Task: estimate the GGA-PBE result for tetragonal Rb2FBr [P4/mbm] (at 2 GPa).
Answer: volume per atom 28.8 Å3/atom

Task: estimate the r²SCAN result for trigonal Ga3B3N5As [P3m1].
Answer: near-Fermi-level density of states (DOS, window half-width ≈ 0.4 eV) 0.108 states/eV per atom

Task: estimate the SevenNet-l3i5 (machine-learned potential) result for HfSiO4 [F-43m] (+2% biaxial strain in the (001) plane) (remark: without LO-TO splitting).
Answer: highest-frequency Γ mode without LO–TO splitting 1037 cm^-1
In experiments on unstrained HfSiO4 (I41/amd), the highest zone-centre phonon is 1022 cm⁻¹ (powder, Raman spectroscopy).

Task: estimate the PBE+D3(BJ) result for SnMoS2Se2 [P3m1] (-0.8% biaxial strain in the (0001) plane).
Answer: unit-cell parameter a 3.404 Å, D_calc 5.902 g cm⁻³, average nearest-neighbor distance 2.546 Å, minimum first-shell coordination distance d_min of S 2.453 Å and longest S–neighbour distance in the first coordination sphere 2.557 Å

Task: estimate the GGA-PBEsol result for orthorhombic Mo6W [Fmmm] (+1.5% biaxial strain in the (001) plane).
Answer: unit-cell parameter a 3.179 Å, cell parameter along the b axis 4.499 Å, unit-cell parameter c 30.65 Å, D_calc 11.51 g cm⁻³, average nearest-neighbor distance 2.703 Å and minimum first-shell coordination distance d_min of Mo 2.700 Å

Q: What does GGA-PBEsol give for monoclinic Zn2CdCuO4 [Pm]?
A: The average of the 4 shortest interatomic distances from the Cu site is 1.945 Å.

Q: What does CHGNet 0.3.0 (machine-learned potential) give for monoclinic ordered NiSi0.25Ge0.75 [Pm] (+1.6% biaxial strain in the (010) plane)?
A: The volume per atom is 13.4 Å3/atom.

Task: estimate the r²SCAN+rVV10 result for orthorhombic InGaAsBi [Pmm2] (remark: doubtful).
Answer: near-Fermi-level density of states (DOS, window half-width ≈ 0.2 eV) 0.056 states/eV per atom

Task: estimate the PET-MAD-S 1.6 (machine-learned potential) result for monoclinic ordered ScCl1.5Br1.5 [Pm].
Answer: volume per atom 30.8 Å3/atom

Q: What does DFT-LDA give for Cd5SeTe4 [Imm2]?
A: The formation energy from the elements is -0.33 eV/atom.

Q: What does MACE-MPA-0 (machine-learned potential) give for orthorhombic CuPbSrO3 [Imm2] (at 10 GPa)?
A: The volume per atom is 13.9 Å3/atom.

Task: estimate the revPBE result for tetragonal NbHf3O8 [I-42m].
Answer: formation energy from the elements -3.14 eV/atom

Task: estimate the GGA-PBE result for Ga3AlP4 [Cm] (+1.5% biaxial strain in the (001) plane).
Answer: me* 0.18 m0

Task: estimate the PET-OMat-S (machine-learned potential) result for TaCu [P4/nmm].
Answer: formation energy from the elements 0.13 eV/atom

Q: What does HSE06@PBE give for 19H-silicon carbide [P3m1] (-0.5% biaxial strain in the (10-10) plane)?
A: The calculated minimum direct energy gap is 4.146 eV.
As measured, unstrained SiC (3C, F-43m) has a smallest direct gap of 6.0 eV (298 K).

Task: estimate the GFN1-xTB (tight binding) result for trigonal Mo2W2Se7Te [P3m1].
Answer: mh* (harmonic average over directions) 0.760 m0, modulus of rigidity (Hill average) 36.76 GPa, VRH Young's modulus 89.76 GPa, elastic constant C11 159.9 GPa and elastic constant C12 17.04 GPa

Q: What does r²SCAN give for tetragonal TiZr2HfO8 [I-42m] (+1.5% uniaxial strain along [100])?
A: The me* is 2.90 m0.

Task: estimate the DFT-LDA result for B2 RuGa [Pm-3m] (remark: without LO-TO splitting).
Answer: highest-frequency Γ mode without LO–TO splitting 226 cm^-1

Q: What does SevenNet-0 (machine-learned potential) give for antiperovskite GaCr3N (-2.4% biaxial strain in the (001) plane)?
A: The volume per atom is 10.9 Å3/atom.

Task: estimate the HSE result for cubic perovskite lead metastannate.
Answer: calculated minimum direct energy gap 3.902 eV
Experiment gives PbSnO3 (Fd-3m) a band gap of 2.8 eV (powder, UV-vis diffuse reflectance).

Q: What does TPSS give for hexagonal MoTiN2 [P-6] (remark: doubtful: it includes the strain energy of another functional's geometry)?
A: The formation energy from the elements is -0.94 eV/atom.

Task: estimate the GGA-PBEsol result for tetragonal ruthenium sesquisilicide (-4.5% uniaxial strain along [001]).
Answer: applied uniaxial stress (σ > 0 for tension) -13.31 GPa

Q: What does vdW-DF give for In2PSb [R3m]?
A: The formation energy from the elements is -0.14 eV/atom.

Task: estimate the PET-OMAD-S (machine-learned potential) result for rhombohedral Sn2Li2C3 [R3m].
Answer: volume per atom 13.9 Å3/atom

Q: What does DFT-LDA give for YScAlInN4 [Cm]?
A: The volume per atom is 11.6 Å3/atom.

Task: estimate the revPBE result for orthorhombic AlSb (aluminum antimonide) [Cmcm] (+3% uniaxial strain along [010]) (remark: doubtful).
Answer: strain energy Es 0.108 meV atom⁻¹

Task: estimate the GGA-PBE result for CaIn2Al2 [Imm2] (on the lattice of SrIn2Al2).
Answer: near-Fermi-level density of states (DOS, window half-width ≈ 0.2 eV) 0.305 states/eV per atom

Task: estimate the r²SCAN result for HfZr3O8 [Pmm2] (+2.4% biaxial strain in the (100) plane).
Answer: volume per atom 11.5 Å3/atom

Task: estimate the GFN1-xTB (tight binding) result for GaB4N5 [R3m] (+1% biaxial strain in the (10-10) plane).
Answer: mh* (harmonic average over directions) 2.883 m0, strain energy Es 2.894 meV atom⁻¹ and mean in-plane stress (negative in compression) 6.506 GPa

Q: What does rev-vdW-DF2 give for orthorhombic SnGeSeTe [Pmn21] (remark: doubtful: the gap is so narrow that the bands may be inverted)?
A: The me* is 0.24 m0.

Q: What does GGA-PBEsol give for a nanosheet of BSb (boron antimonide)?
A: The wavenumber of the lowest-lying optical phonon at the Brillouin zone centre (negative if imaginary) is 100.5 cm^-1.

Task: estimate the HSE06@PBE result for trigonal ordered In0.75Ga0.25Se [P3m1] (+1% biaxial strain in the (0001) plane).
Answer: calculated minimum direct energy gap 0.774 eV